Compound; Space group; System; experiment; Functional; Remark; Result
Al7P3As4; R3m; neutral phosphorus vacancy (VP) (site 1 of 3), 56-atom supercell; -; r2SCAN+rVV10; doubtful: the moment doesn't fit the electron count, so bands are partly filled on this k-mesh; "theoretical widest band gap in the vicinity of the Fermi level 0.354 eV; theoretical E_LUMO − E_HOMO 0.000 eV"
Sn3O4; P21/c; zirconium atom occupying a tin lattice site (ZrSn) (6-fold site), 16.7% Zr doping; Sn3O4 (P21/c): band gap 2.46 eV (powder, nanostructure, UV-vis diffuse reflectance); HSE03; -; "theoretical widest band gap in the vicinity of the Fermi level 2.403 eV; theoretical E_LUMO − E_HOMO 2.403 eV"
CdI2-type SiS2; -; -; -; HSE06+D3(BJ); -; "theoretical widest band gap in the vicinity of the Fermi level 2.245 eV; theoretical E_LUMO − E_HOMO 2.245 eV"
6H-SiC; -; lithium atom occupying a silicon lattice site (LiSi) (site 1 of 3), 1 of 24 replaced; undoped SiC (6H, P63mc): band gap 3.0 eV (300 K); DD-RSH-CAM; doubtful; "theoretical widest band gap in the vicinity of the Fermi level 1.145 eV; net spin magnetisation per cell 1 μ_B"
OsCl4; Cmmm; neutral chlorine vacancy (VCl) (1-fold site), 30-atom supercell; -; HSE06+D3(BJ); doubtful; theoretical widest band gap in the vicinity of the Fermi level 1.126 eV
Al6As5Sb; Pmm2; -; -; HSE06; -; "theoretical widest band gap in the vicinity of the Fermi level 1.454 eV; theoretical E_LUMO − E_HOMO 1.454 eV"
Fr4ClBr3; Pm-3m; sulfur atom occupying a bromine lattice site (SBr), 1 of 12 replaced; -; DD-r2SCANH; doubtful; theoretical widest band gap in the vicinity of the Fermi level 4.349 eV
InGa2P3; P2; neutral P-on-In antisite, 24-atom cell; -; r²SCAN; -; "theoretical widest band gap in the vicinity of the Fermi level 0.297 eV; theoretical E_LUMO − E_HOMO 0.000 eV"